Simulation summary

## hexagonal LiSrP (P-6m2), Lu_Sr defect, 1 out of 8
hybrid DFT (HSE06) results
calculated largest energy gap near the Fermi level: 0.572 eV
net magnetic moment of the simulation cell (spin only): 1 μ_B
largest atomic spin magnetic moment: 0.045 μ_B

## orthorhombic Cu2HgSiS4 (Pmn21), Au_Hg defect, 1 out of 4
hybrid DFT (HSE06) results
remark: doubtful: the k-mesh, or the interpolation on it, may be too coarse
calculated largest energy gap near the Fermi level: 1.654 eV

## Li2CuAsS4 (I-42m), Zn substituting for Li, 1 in 8
hybrid DFT (HSE06) results
calculated largest energy gap near the Fermi level: 1.504 eV
calculated energy of the lowest unoccupied state relative to the highest occupied state: 0.000 eV

## trigonal Hf3Ti2Se10 (P-3m1)
HSE06+D3(BJ) results
calculated largest energy gap near the Fermi level: 0.597 eV
calculated energy of the lowest unoccupied state relative to the highest occupied state: 0.597 eV

## monoclinic Sc5In3N8 (P2/m), Sn_Sc defect (site 3 of 4), 1 out of 10
AM05 results
calculated largest energy gap near the Fermi level: 1.063 eV
calculated energy of the lowest unoccupied state relative to the highest occupied state: 0.000 eV

## fergusonite yttrium orthoniobate, La_Y defect, 1 out of 8
hybrid DFT (HSE06) results
calculated largest energy gap near the Fermi level: 5.280 eV
calculated energy of the lowest unoccupied state relative to the highest occupied state: 5.280 eV
experiment: undoped YNbO4 (C2/c): band gap = 4.4 eV (transmittance)

## Cu4Zn2Si2TeSe7 (Cc), middle pair
vdW-DF2 results
calculated largest energy gap near the Fermi level: 0.488 eV
calculated energy of the lowest unoccupied state relative to the highest occupied state: 0.488 eV

## rhombohedral Ag3TiF7 (R3m), neutral Ar_i defect, calculated in a cell of 33 atoms
RS-DDH results
calculated largest energy gap near the Fermi level: 4.337 eV
calculated energy of the lowest unoccupied state relative to the highest occupied state: 4.337 eV

## monoclinic InAl2P2As (Cm), neutral V_P defect (next to 2 Al and 2 In), calculated in a cell of 36 atoms
r2SCAN+rVV10 results
calculated largest energy gap near the Fermi level: 1.265 eV
calculated energy of the lowest unoccupied state relative to the highest occupied state: 0.000 eV

## hafnon (hafnium(IV) silicate)
hybrid DFT (HSE06) results
calculated largest energy gap near the Fermi level: 7.227 eV
calculated energy of the lowest unoccupied state relative to the highest occupied state: 7.227 eV
experiment: HfSiO4 (amorphous): band gap = 6.0 eV

## orthorhombic lithium tetrathiophosphate (Li3PS4) (Pmn21), I_S defect (site 2 of 3), 1 out of 16
evGW@r2SCAN results
remark: doubtful
calculated largest energy gap near the Fermi level: 2.599 eV

## triclinic silver vanadium trioxide (AgVO3) (P1), Nb_V defect (site 3 of 4), 1 out of 8
DFT (r2SCAN) results
calculated largest energy gap near the Fermi level: 1.726 eV
calculated energy of the lowest unoccupied state relative to the highest occupied state: 1.726 eV

## triclinic SrV4O10 (P-1), Ru_V defect (site 3 of 4), 1 out of 8
hybrid DFT (HSE06) results
remark: doubtful
calculated largest energy gap near the Fermi level: 2.318 eV

## Ba2MgMoO6 (Fm-3m), Na substituting for Mg, 1 in 4
DFT (r2SCAN) results
calculated largest energy gap near the Fermi level: 2.522 eV
calculated energy of the lowest unoccupied state relative to the highest occupied state: 0.000 eV
experiment: undoped Ba2MgMoO6 (Fm-3m): band gap = 2.7 eV (powder, diffuse reflectance)

## cubic Rb2NaAlH6 (Fm-3m)
TM results
calculated largest energy gap near the Fermi level: 2.621 eV
calculated energy of the lowest unoccupied state relative to the highest occupied state: 2.621 eV

## Hf3SiO8 (P-43m), Ge substituting for Si, 1 in 4
DFT (PBEsol) results
calculated largest energy gap near the Fermi level: 4.259 eV
calculated energy of the lowest unoccupied state relative to the highest occupied state: 4.259 eV